DFT results

[HSE06 hybrid DFT] hexagonal CaAuAs (space group P-6m2), (11-20) surface, t_film = 15.2 Å: theoretical band-gap energy = 0.00 eV
[DFT-LDA] tetragonal TiV3Mo8 (space group P-4m2): theoretical band-gap energy = 0.00 eV
[DFT (PBEsol)] rhombohedral Cd4HgSTe4 (space group R3m), (11-20) surface, t_film = 4.5 Å: theoretical band-gap energy = 1.84 eV
[DFT (PBEsol)] orthorhombic Ca3ZnCd3 (space group Imm2): theoretical band-gap energy = 0.00 eV
[HSE06 hybrid DFT] tetragonal Pt4NiAg (space group P4/mmm), (101) surface, t_film = 10.7 Å: theoretical band-gap energy = 0.00 eV
[HSE12] tetragonal CaZnGa3 (space group I-4m2), (100) surface, t_film = 8.3 Å: theoretical band-gap energy = 0.00 eV
[DFT (PBEsol)] KScSe2, (11-20)-oriented slab, around 14 Å in thickness, indices relative to the ordered structure's axes, outermost K exchanged for Ag: theoretical band-gap energy = 1.26 eV
[PBEsol+DMFT] monoclinic W2CoNi (space group C2/m): theoretical band-gap energy = 0.00 eV
[HSE06 hybrid DFT] monoclinic La4Pd4Zn3Sn (space group Pm): theoretical band-gap energy = 0.00 eV
[HSE06+D3(BJ)] orthorhombic TaPdTe5 (space group Cmcm), isolated sheet, 1-layer: theoretical band-gap energy = 0.00 eV; vs expt.: bulk TaPdTe5 (layered orthorhombic, Cmcm): band gap = 0 eV (metallic, no gap)
[HSEsol] NpCl3 (space group P63/m), (0001) surface, 10.5 Å film: theoretical band-gap energy = 3.04 eV
[r2SCAN meta-GGA] rhombohedral CaScSe2 (space group R-3m), (10-10) surface, t_film = 5.7 Å: theoretical band-gap energy = 0.00 eV
[DFT-LDA] tetragonal LaAgOSe (space group P4/nmm), (101) surface, t_film = 11.2 Å: theoretical band-gap energy = 0.98 eV
[HSE06 hybrid DFT] orthorhombic La2NiGaSi2 (space group Imm2), (010) surface, t_film = 6.3 Å: theoretical band-gap energy = 0.00 eV
[HSE06 hybrid DFT] FrCrSe2, (11-20)-oriented slab, around 8 Å in thickness, indices relative to the ordered structure's axes, outermost Fr exchanged for Na: theoretical band-gap energy = 0.99 eV
[HSE06 hybrid DFT] LaPdP (space group P63/mmc), (11-20) surface, 8.5 Å film: theoretical band-gap energy = 0.46 eV